{"compound": "bcc iron", "method": "PBE", "volume per atom [A^3/atom]": 12, "experimental value": "volume = 11.78 Å³/atom (diffraction)"}
{"compound": "AlGaN2", "space_group": "Pmn21", "method": "PET-OMat-S (machine-learned potential)", "ΔEf [eV/atom]": -1.0}
{"compound": "FeBi2SnO6", "space_group": "Cm", "method": "PBE", "remark": "not the ground state", "total magnetic moment per atom [μB/atom]": 0.4}
{"compound": "3C-aluminum nitride", "method": "PBE", "static dielectric constant κ": 9, "experimental value": "AlN (F-43m): static permittivity = 8.07 (film, from the ellipsometric dielectric function)"}
{"compound": "Ga2Ca", "space_group": "P6/mmm", "method": "PBE+D3(BJ)", "volume per atom [A^3/atom]": 21}
{"compound": "Al2LuLaO6", "space_group": "R32", "method": "PBE", "hole conductivity effective mass (directional harmonic mean) [m_0]": 0.946}
{"compound": "CaMg14Nb", "space_group": "P-6m2", "system": "-0.8% biaxial strain in the (0001) plane", "method": "PBE", "near-Fermi-level density of states (DOS, window half-width ≈ 0.4 eV) [states/eV per atom]": 0.615}
{"compound": "BiSbSeTe2", "space_group": "R3m", "method": "PET-OMat-S+D3(BJ) (machine-learned potential)", "volume per atom [A^3/atom]": 31}
{"compound": "NaAgHI", "space_group": "P4mm", "method": "SevenNet-l3i5+D3(BJ) (machine-learned potential)", "frequency of the lowest Γ-point optical mode (negative values denote imaginary frequencies) [cm-1]": -732.1}
{"compound": "marcasite-type osmium diantimonide", "method": "PBEsol", "volume per atom [A^3/atom]": 21, "experimental value": "volume = 21.24 Å³/atom (298 K, diffraction)"}
{"compound": "MgCuGe2O6", "space_group": "R3", "system": "at 6 GPa", "method": "PBEsol", "volume per atom [A^3/atom]": 9}
{"compound": "Ga7SbAs8", "space_group": "Pm", "method": "r2SCAN", "density [g/cm³]": 5.232, "mean nearest-neighbour distance [Å]": 2.466, "a [Å]": 6.646, "unit-cell edge length b [Å]": 8.117, "c-axis length [Å]": 7.116, "conventional unit-cell parameter β [degrees]": 90.60}
{"compound": "PbGe", "space_group": "P63mc", "system": "with the lattice vectors of SnGe", "method": "SevenNet-l3i5 (machine-learned potential)", "G_VRH [GPa]": 5.20, "Young's modulus (Voigt–Reuss–Hill average) [GPa]": 15.34, "elastic stiffness c11 [GPa]": 102.5, "elastic stiffness c12 [GPa]": 92.82, "elastic stiffness c13 [GPa]": 97.32, "elastic stiffness c33 [GPa]": 111.9}
{"compound": "Bi3Sn3Th2", "space_group": "R-3m", "system": "uniaxial strain ∥ [0001]: +3%, transverse dimensions constant", "method": "r2SCAN", "remark": "doubtful", "near-Fermi-level density of states (DOS, window half-width ≈ 0.2 eV) [states/eV per atom]": 0.643}
{"compound": "W3Ta", "space_group": "Pm-3n", "method": "PBEsol", "near-Fermi-level density of states (DOS, window half-width ≈ 0.2 eV) [states/eV per atom]": 0.661}
{"compound": "SnC", "space_group": "Pnnm", "method": "revPBE+D3(BJ)", "near-Fermi-level density of states (DOS, window half-width ≈ 0.2 eV) [states/eV per atom]": 0.100}
{"compound": "Al6WZr", "space_group": "C2/m", "system": "(001) plane strained biaxially by +2%", "method": "PBEsol", "a [Å]": 9.584, "unit-cell edge length b [Å]": 3.921, "c-axis length [Å]": 7.630, "density [g/cm³]": 5.558, "mean nearest-neighbour distance [Å]": 2.711, "d_min(W–first shell) [Å]": 2.684}
{"compound": "Sn3Ti3P8", "space_group": "P-6", "system": "at 1 GPa", "method": "PBE", "near-Fermi-level density of states (DOS, window half-width ≈ 0.4 eV) [states/eV per atom]": 0.316}
{"compound": "NbMo2CN2", "space_group": "Pm", "method": "PBEsol", "volume per atom [A^3/atom]": 11}
{"compound": "VWHfC3", "space_group": "P-3m1", "system": "P-3m1 ordered phase, 33% dissimilar pairs", "method": "PET-OMat-S (machine-learned potential)", "G_VRH [GPa]": 177.8, "Young's modulus (Voigt–Reuss–Hill average) [GPa]": 442.3, "highest Gamma-point phonon wavenumber of the calculated cell [cm-1]": 700.4, "relative energy vs. P3m1 ordering [meV atom⁻¹]": 5.278}
{"compound": "In5P3As2", "space_group": "Imm2", "method": "PET-OMAD-S+D3(BJ) (machine-learned potential)", "volume per atom [A^3/atom]": 26}
{"compound": "Co3Nb", "space_group": "Pm-3m", "system": "with the lattice vectors of NbRu3", "method": "PBE", "near-Fermi-level density of states (DOS, window half-width ≈ 0.2 eV) [states/eV per atom]": 1.023, "mean Fermi speed [10⁵ m/s]": 2.075, "spin polarization near the Fermi level [%]": -90.94, "G_VRH [GPa]": 49.45, "Young's modulus (Voigt–Reuss–Hill average) [GPa]": 122.0, "elastic stiffness c11 [GPa]": 111.2}
{"compound": "TaGeSi", "space_group": "P4mm", "method": "r2SCAN", "remark": "doubtful: it includes the strain energy of another functional's geometry", "ΔEf [eV/atom]": -0.2}
{"compound": "NbTa2N3", "space_group": "R32", "system": "(10-10) plane strained biaxially by +1.6%, remaining dimensions unchanged", "method": "LDA", "frequency of the lowest Γ-point optical mode (negative values denote imaginary frequencies) [cm-1]": 212.5}
{"compound": "Ta5Ni", "space_group": "Cmmm", "system": "at 7.5 GPa", "method": "PBE", "volume per atom [A^3/atom]": 16}
{"compound": "Cs4HFCl2", "space_group": "Cmmm", "method": "SevenNet-0 (machine-learned potential)", "frequency of the lowest Γ-point optical mode (negative values denote imaginary frequencies) [cm-1]": -128.7}
{"compound": "Al3InO6", "space_group": "R3", "method": "PBEsol", "ΔEf [eV/atom]": -2.7}
{"compound": "Cd4SeTe3", "space_group": "Cc", "method": "PBEsol", "volume per atom [A^3/atom]": 33}
{"compound": "elpasolite cesium silver bismuth bromide", "system": "uniaxial [111] strain of -2.25%", "method": "GLLB-SC", "remark": "doubtful", "effective mass of electrons [m_0]": 0.30}
{"compound": "Ga2InSb3", "space_group": "I-4m2", "system": "(100) plane strained biaxially by +2.4%", "method": "PET-OMAD-S+D3(BJ) (machine-learned potential)", "remark": "without LO-TO splitting", "ω_max(Γ) [cm-1]": 210}
{"compound": "Ca3GeS", "space_group": "Imma", "method": "PBEsol", "volume per atom [A^3/atom]": 28}
{"compound": "SnIn2CuO6", "space_group": "P-6m2", "system": "at 10 gigapascals", "method": "r2SCAN+rVV10", "remark": "doubtful: the average over energy may be far from the value at the Fermi level itself, and can even change the other way", "near-Fermi-level density of states (DOS, window half-width ≈ 0.2 eV) [states/eV per atom]": 0.108, "spin polarization near the Fermi level [%]": -40.13}